Calculated properties

ordered Hf0.375Zr0.625N (P-3m1, #164) | r2SCAN | volume: 11.9 Å³/atom
LaYTe3 (Cmcm) | r2SCAN | volume: 34.2 Å³/atom
ordered Sc2Te2.5S0.5 (C2/m, #12) | r2SCAN+rVV10 | volume: 27.6 Å³/atom
BiSbTe3 (P21/m, #11) | r2SCAN+rVV10 | volume: 34.0 Å³/atom
Cu3TaTe4 (P-43m) | r2SCAN+rVV10 | volume: 25.7 Å³/atom
Ca3Ge2O7 (Cmc21, #36) | r2SCAN | volume: 11.2 Å³/atom
Y7ScO12 (yttrium scandium oxide) (C2/c, #15) | r2SCAN0 | volume: 14.4 Å³/atom
intermetallic Sr3CuZn2 (Pnma, #62) | r2SCAN | volume: 30.8 Å³/atom
Li5Ni5Sn2O12 (lithium nickel tin oxide) (C2, #5) | r2SCAN+U | volume: 9.3 Å³/atom
LaAs2 (lanthanum arsenide) (P21/c, #14) | HSE06 | volume: 25.1 Å³/atom; vs observed: LaAs2 (Cc): volume = 24.90 Å³/atom (295 K, diffraction)
Mg2CdO3 (P-3m1) | r2SCAN | volume: 10.5 Å³/atom
Cs2BeO2 (cesium beryllium oxide) (P21/c, #14) | r2SCAN+rVV10 | volume: 21.2 Å³/atom
intermetallic TaBe (Cmcm, #63) | r2SCAN | volume: 13.0 Å³/atom
intermetallic Co3Pd4 (C2/m, #12) | PBEsol | volume: 13.0 Å³/atom
hexagonal InFeO3 (P63/mmc, #194) | r2SCAN | volume: 11.7 Å³/atom; vs observed: volume = 11.67 Å³/atom (296 K, diffraction)
intermetallic Ce2PtGa (Amm2, #38) | r2SCAN | volume: 24.9 Å³/atom
Ba2AsCl (R-3m, #166) | r2SCAN+rVV10 | volume: 35.9 Å³/atom
intermetallic Zr12Tl3Sn (Pmmm, #47) | r2SCAN | volume: 22.5 Å³/atom
Y3SnSe2 (yttrium tin selenide) (C2/c, #15) | r2SCAN | volume: 26.2 Å³/atom
GaHgSbTe (R3m, #160) | HSE06+D3 | volume: 30.3 Å³/atom
Mg2Ga2Te2S3 (P-3m1) | HSE06 | volume: 25.2 Å³/atom
Nb2Cr2C3 (niobium chromium carbide) (C2/m, #12) | PBEsol | volume: 10.7 Å³/atom
Sr3Si9B36C (R3m, #160) | r2SCAN | volume: 10.3 Å³/atom
Sc5SbTe4 (R-3m) | r2SCAN | volume: 25.6 Å³/atom
Sr3Fe2O7 (I4/mmm) | r2SCAN | volume: 12.3 Å³/atom; vs observed: Sr3Fe2O7 (P4/mmm): volume = 12.60 Å³/atom (diffraction)
YBi3O6 (yttrium bismuth oxide) (R-3, #148) | r2SCAN | volume: 17.3 Å³/atom
InSiSe3 (P-31m) | r2SCAN+rVV10 | volume: 25.0 Å³/atom
Fe5SiO8 (R3m, #160) | r2SCAN+U | volume: 10.4 Å³/atom
CaTi2SnO6 (Pmn21) | r2SCAN+rVV10 | volume: 11.7 Å³/atom
CrPSe2S2 (C2/m) | r2SCAN+rVV10 | volume: 21.9 Å³/atom
BaLa4Cu4FeO13 (P4/m) | r2SCAN+U | volume: 12.6 Å³/atom
CaRu2As2 (calcium ruthenium arsenide) (I4/mmm, #139) | r2SCAN | volume: 18.1 Å³/atom